Crystal & Symmetry & Case & Functional & Remark & Result & measured \\
\hline
WTaSe2Te2 & P3m1 & Bi-for-Se substitution (BiSe) (next to 3 W), 1 out of 8 & rev-vdW-DF2 & - & unit-cell edge length a 3.523 Å; unit-cell parameter c 13.47 Å; average bond length at the dopant site (3 nearest neighbors) 2.848 Å; ΔV/V (per-atom volumes) 1.311 % & - \\
Cu & - & (001) film, about 7 Å thick, with Al for the outermost Cu & WC & - & mean density of states in a window of roughly ±0.2 eV centred on E_F 0.481 states/eV per atom & - \\
δ-WN & P-6m2 & - & r2SCAN meta-GGA & - & mean density of states in a window of roughly ±0.2 eV centred on E_F 0.502 states/eV per atom; ⟨v_F⟩ 7.198 10⁵ m/s & - \\
clinopyroxene MgGeO3(001) slab & C2/c & slab thickness = 10.3 Å & GGA-PBE & - & surface formation energy 1.16 J m-2 & - \\
YGe2NbO8 & I-4 & In-for-Ge substitution (InGe) (site 1 of 2), 1 out of 4 & GGA-PBEsol & doubtful & net spin magnetization integrated over the cell 1 Bohr magnetons & - \\
Co10Ag3Pd & Pm & - & GGA-PBE & - & net magnetization 1.23 μB/atom & - \\
CdGa4As4S & R3m & (11-20) surface, 6.0 Å film & GGA-PBEsol & - & E_vac − E_VBM 5.16 eV & - \\
NiAs-type CrTe & P63/mmc & (11-20) surface, 6.2 Å film & WC & - & E_vac − E_F 4.31 eV & - \\
BiSbTe3 & Cm & As substituting for Te (next to 1 Bi and 2 Sb), 8.33% As & PBE+D3(BJ) & - & unit-cell edge length a 15.62 Å; cell parameter along the b axis 4.315 Å; unit-cell parameter c 9.144 Å; average bond length at the dopant site (3 nearest neighbors) 2.777 Å; ΔV/V (per-atom volumes) -2.964 % & - \\
rhombohedral Bi & - & substitutional Sb (SbBi), 6.25% Sb-doped & r2SCAN meta-GGA & doubtful: differences from other cells or methods may come from unequal k-meshes, smearings or other settings & unit-cell parameter c 12.33 Å; ΔV/V (per-atom volumes) -0.749 % & - \\
rocksalt PbSe(001) slab & - & slab thickness = 9.3 Å & WC & - & E_vac − E_VBM 4.54 eV & - \\
CdI2 & - & Tl-for-Cd substitution (TlCd) in a sheet, 1 out of 12 & GGA-PBE & - & substitutional energy 0.93 eV & - \\
TaVO5 & P21/m & N substituting for O (site 2 of 5), 10% N & r2SCAN meta-GGA & - & unit-cell edge length a 3.897 Å; cell parameter along the b axis 3.764 Å; unit-cell parameter c 12.50 Å; average bond length at the dopant site (2 nearest neighbors) 2.008 Å; ΔV/V (per-atom volumes) 1.436 % & - \\
CaHfSi2 & Amm2 & - & revPBE & - & density of states at the Fermi energy 0.415 states/eV per atom; ⟨v_F⟩ 4.738 10⁵ m/s & - \\
Li & - & (110) film, about 11 Å thick & GGA-PBEsol & - & E_vac − E_F 2.98 eV & - \\
InGa3Al2P6 & P3m1 & neutral In-on-Ga antisite (site 2 of 3), 36-atom cell, from the pure elements & PBEsol+D3 & doubtful: it includes the strain energy of another functional's geometry & ΔE_f 0.29 eV & - \\
stishovite (SiO2) & P42/mnm & neutral Si vacancy, 24-atom cell & PBEsol+D3(BJ) & doubtful: the moment doesn't fit the electron count, so bands are partly filled on this k-mesh & net spin magnetization integrated over the cell 3.108 Bohr magnetons; largest local magnetic moment (spin contribution) 0.526 Bohr magnetons & - \\
AgInS2 & P3m1 & Ti-for-In substitution (TiIn), 1 out of 9 & GGA-PBE & - & mean density of states in a window of roughly ±0.4 eV centred on E_F 0.245 states/eV per atom; spin polarization near the Fermi level 11.98 %; net spin magnetization integrated over the cell 0.456 Bohr magnetons; largest local magnetic moment (spin contribution) 0.298 Bohr magnetons & - \\
Zr6CN5(100) slab & C2/m & slab thickness = 4.9 Å & optB86b-vdW & - & calculated bandgap 0.00 eV & - \\
K2PtC2 & - & (11-20) film, about 10 Å thick (on the ordered crystal's own axes), with Cs for the outermost K & TPSS & - & electron affinity χ 0.87 eV & - \\
rocksalt HfN(001) slab & - & slab thickness = 6.7 Å & r2SCAN meta-GGA & - & mean density of states in a window of roughly ±0.2 eV centred on E_F 0.286 states/eV per atom & - \\
ordered Sn0.375Ge0.625S0.5Se0.5 & Pm & freestanding sheet, number of layers: 2 & GLLB-SC & - & electron band mass 0.34 m_0 & - \\
ThRh2 & P63/mmc & - & r2SCAN meta-GGA & - & mean atomic volume 18.9 Å^3/atom & volume 18.09 Å³/atom (diffraction) \\
ordered W0.5Mo0.5S1.5Te0.5 & P3m1 & I-for-Te substitution (ITe), 1 out of 4 & PBE+D3(BJ) & - & substitutional energy 0.76 eV & - \\